Calculated properties

Calculations on Al2 Ca2 Zn5 (P4/mmm, tetragonal) with rSCAN (remark: doubtful) yield a N(E) within ~0.2 eV of E$_{F}$ of 0.396 states/eV per atom. Calculations on Cl3 Cr1 (Pm$\bar{3}$m, cubic) (same cell size and shape as MoCl$_{3}$) with BEEF-vdW yield a magnetization M of 0.75 μ_B/atom. When unstrained Cl3 Cr1 (R-3) is measured, the saturation moment per atom is 0.72 μB (in a saturating field, magnetometry). Calculations on Hf2 Ni4 P4 Zr1 (I$\bar{4}$2m, tetragonal) with DFT-HSE06 yield a calculated bandgap energy of 0.00 eV. Calculations on Co1 Cs2 O6 Rb1 (Fm$\bar{3}$m, cubic) with rev-vdW-DF2 yield a cell volume per atom of 19.0 Å³/atom.